Computed values

| Compound | Space group | Case | expt. | Method | Remark | Volume [Å3/atom] |
|---|---|---|---|---|---|---|
| Zr2VS2Se4 | P3m1 | - | - | r2SCAN+D3(BJ) | - | 22.9 |
| Ti2V3Pd | R-3m | - | - | MACE-MPA-0 (machine-learned potential) | - | 15.1 |
| bismuth oxysulfide | Pnnm | uniaxially strained by +0.5% along [001] | - | PET-MAD-S 1.6 (machine-learned potential) | - | 18.0 |
| boron phosphide | P63/mmc | - | BP (F-43m): volume 11.68 Å³/atom (diffraction) | vdW-DF3-opt2 | - | 10.4 |
| TiMo | Imma | - | - | r²SCAN | - | 16.0 |
| LaYO4 | Cm | - | - | r²SCAN | - | 14.1 |
| YZnGa3 | I4mm | - | - | rVV10 | - | 19.4 |
| Rh2AgIn3 | P4/mmm | - | - | HSE06 | - | 17.6 |
| In3Ga4P6As | R3m | - | - | GFN1-xTB (tight binding) | - | 23.9 |
| MnPb2 | I4/mcm | - | - | r²SCAN | not the ground state | 25.0 |
| monoclinic silver carbonate | - | +1.5% (010) biaxial strain | unstrained Ag2CO3 (P21/m): volume 12.57 Å³/atom (diffraction) | r²SCAN | - | 12.7 |
| SrCaPt2Zn | Imm2 | - | - | r2SCAN+rVV10 | - | 21.8 |
| CsRb3Te2 | P-4m2 | - | - | rMS-RPBEl | - | 59.0 |
| SrZrP2O8 | C2/m | - | - | LDA | - | 13.4 |
| K2HSeI | P21/m | - | - | r²SCAN | - | 33.3 |
| rock-salt sodium hydride | - | - | volume 14.53 Å³/atom (diffraction) | PBEsol | - | 13.8 |
| MgZn4SeTe4 | R3m | - | - | OFR2 | - | 27.6 |
| La2TiNbGe2 | P-4m2 | +2% (001) biaxial strain | - | MACE-MPA-0 (machine-learned potential) | - | 23.6 |
| hexagonal La2O3 | P-3m1 | +2% uniaxial strain along [1-100] | unstrained La2O3 (Ia-3): volume 18.62 Å³/atom (diffraction) | vdW-DF-cx | - | 16.2 |
| Ir4P4Te3S | R3 | +1.5% (0001) biaxial strain | - | PBEsol | - | 17.8 |
| geikielite (magnesium titanate) | - | uniaxially strained by -3.6% along [1-100] | unstrained MgTiO3 (R-3): volume 10.25 Å³/atom (diffraction) | PBEsol | - | 10.1 |
| W2GaC | R3m | +1.2% (0001) biaxial strain | - | r²SCAN | - | 13.2 |
| CaNi3ZnAl | P2/m | -1.5% uniaxial strain along [100] | - | PBEsol | - | 14.4 |
| rock-salt zirconium nitride | Fm-3m | uniaxially strained by -2.4% along [001] | unstrained ZrN (Fm-3m): volume 11.99 Å³/atom (diffraction) | r²SCAN | - | 11.9 |
| MnCoRuSn | Pmmm | - | - | HSEsol | - | 14.5 |
| 2H-SiC | P63mc | started as wurtzite | volume 10.34 Å³/atom (diffraction) | PBEsol | - | 10.4 |
| Mg3Hf3NiPd5 | Cmm2 | at 4 GPa | - | PBEsol | - | 16.2 |
| SrGa3Si | I4mm | - | - | MS-PBEl | - | 21.1 |
| Ta2VGeSi5 | C2 | - | - | PBEsol | - | 14.0 |
| Sr3S2Se | P-3m1 | - | - | PBEsol | - | 27.6 |
| Rh2NiIn4 | I4/mmm | - | - | optB86b-vdW | - | 18.2 |
| CaCdGa3 | I-4m2 | - | - | LDA | - | 19.8 |